Calculated properties

With SevenNet-0 (machine-learned potential), we obtain for MgO in P3m1 (on the lattice of ZnO) (remark: without LO-TO splitting) an ω_max(Γ) of 593 cm-1. When unstrained MgO (rocksalt, Fm-3m) is measured, the highest zone-centre phonon is 396 cm⁻¹ (single crystal, 300 K, infrared spectroscopic ellipsometry).
Calculations on CuZn3Te4 in P-43m with MACE-MPA-0 (machine-learned potential) (remark: without LO-TO splitting) yield an ω_max(Γ) of 165 cm-1.